Calculated properties

GeCrTe3 (No. 148) by PBE+D3(BJ) -> total magnetic moment per atom 0.60 μ_B/atom; vs observed: net moment = 0.6 μB/atom (roughly, at 2 K, by SQUID magnetometry, on a single crystal)